[HSE06] Cs4Bi2O5 (P-1): calculated min. direct gap = 3.66 eV
[r2SCAN+D4] Nb2S (Fmm2): formation energy per atom = -0.81 eV per atom
[r2SCAN] bismuth triborate (Pca21): calculated min. direct gap = 4.63 eV
[r2SCAN] Cu2WO4 (C2/c): V/N = 12.6 Å3/atom; vs experiment: Cu2WO4 (P1): volume = 12.58 Å³/atom (diffraction)
[HSE06+D3] Bi3InSe6 (R3m): net spin moment = 0.00 μ_B/atom
[r2SCAN+rVV10] Ba2XeO6 (P-3m1): formation energy per atom = -1.27 eV per atom
[r2SCAN] ScHfRe3Al(0001) slab (P-3m1): E_vac − EF = 3.58 eV
[r2SCAN] Hf4AsN4Te (P2/c), (121) surface: surface energy σ = 0.87 J/m2
[r2SCAN+rVV10] VSbO2F6 (Amm2): formation energy per atom = -2.57 eV per atom
[r2SCAN] 9R-Si (R-3m): K0 = 97 GPa; vs experiment: Si (cubic diamond, Fd-3m): bulk modulus = 98 GPa (298 K)
[r2SCAN] magnesite (MgCO3) (R-3c): K0 = 117 GPa; vs experiment: bulk modulus = 117 GPa
[r2SCAN] Ba2CaTeO6 (Fm-3m): V/N = 14.9 Å3/atom